DFT results

## Pt2S2SeSnTe3, two-dimensional structure, uniaxial ε = +2.4% along the shortest lattice translation
r2SCAN results
remark: doubtful
harmonic average of the effective mass of holes over crystal directions: 0.893 m_e

## trigonal MoReS3Te [P3m1], -0.5% isotropic strain within the (0001) plane
PBE+D3(BJ) results
volume: 18 Å³/atom

## orthorhombic ordered In0.5Ga0.5S [Pmn21]
PET-OMAD-S (machine-learned potential) results
remark: without LO-TO splitting
highest Γ-point phonon frequency: 355 cm-1

## rhombohedral AgSeTeY [R3m]
RPBE results
computed Eg: 1.1 eV

## monoclinic In2Ga3Al3N8 (indium gallium aluminum nitride) [Pm], -1.5% isotropic strain within the (001) plane
HSE06@PBE results
computed Eg: 2.2 eV

## VCo2NiSi2 [Pmc21]
revTPSS results
density of states within about 0.4 eV of the Fermi energy: 0.813 states/eV per atom
spin polarization near the Fermi level: 16.53 %
maximum spin magnetic moment on a single atom: 0.963 μB

## rutile HfO2, 9 GPa
vdW-DF-cx results
computed Eg^dir: 3.993 eV
measured: HfO2 (phase not stated) at ambient pressure: smallest direct gap = 5.9 eV

## orthorhombic LiMnO2 (lithium manganese oxide) [Fddd]
PBEsol results
unit cell dimension a: 7.887 Å
unit-cell parameter b: 7.949 Å
c: 9.193 Å
crystal density: 4.328 g/cm3
mean distance to the closest neighbouring atom: 1.936 Å
measured: LiMnO2 (orthorhombic, Pmmn): density = 4.2 g/cm³

## Re2SSe3 [P3m1]
LDA results
density of states within about 0.2 eV of the Fermi energy: 0.679 states/eV per atom

## orthorhombic intermetallic Zr5Nb [Pmm2]
PBEsol results
ΔHf: 0.1 eV/atom

## orthorhombic intermetallic NiFe [Pmmn]
PBEsol results
largest Fe–ligand distance in the first coordination shell: 2.576 Å

## trigonal CdSSeZn [P3m1]
LDA results
volume: 23 Å³/atom

## hexagonal intermetallic TaWCo6 [P-6m2]
EAM (force field) results
remark: without LO-TO splitting
highest Γ-point phonon frequency: 299 cm-1

## cubic Fe [Fm-3m], +1.6% isotropic strain within the (001) plane
PET-OMAD-S (machine-learned potential) results
volume: 10 Å³/atom
measured: unstrained Fe (Im-3m): volume = 11.73 Å³/atom (diffraction)

## Na6SbBi [P-6m2]
r2SCAN results
remark: doubtful: it includes the strain energy of another functional's geometry
ΔHf: -0.5 eV/atom

## orthorhombic S2Sc2Se2Zn [Cmm2]
PBE results
volume: 27 Å³/atom

## tetragonal Ba2FeNbO6 (barium iron niobium oxide) [P4/mmm]
HSE06 results
maximum spin magnetic moment on a single atom: 4.221 μB

## wurtzite-derived orthorhombic N2SnZn [Pna21]
revPBE+D3(BJ) results
ΔHf: -0.1 eV/atom

## zinc-blende AlP [F-43m], -0.75% uniaxial strain along [001]
LDA results
elastic strain energy: 0.316 meV/atom
σ_uniaxial (tensile > 0): -0.623 GPa

## Mo2Pt3Pd [Pmm2], +1% biaxial strain in the (001) plane
EAM (force field) results
volume: 16 Å³/atom

## CaFCl [P4/nmm]
MS2 results
remark: doubtful: it includes the strain energy of another functional's geometry
ΔHf: -3.2 eV/atom

## rhombohedral Y2O3 (yttrium oxide) [R-3c], -2.4% isotropic strain within the (11-20) plane
PBE0@PBE results
computed Eg^dir: 6.875 eV
measured: unstrained Y2O3 (bixbyite, Ia-3): band gap = 5.5 eV

## monoclinic GeHf2O6 [C2], +3.6% isotropic strain within the (100) plane
PBE results
computed Eg: 4.2 eV

## tetragonal intermetallic Ti4Ir5Ni [P4/mmm]
PBE results
spin polarization near the Fermi level: -6.03 %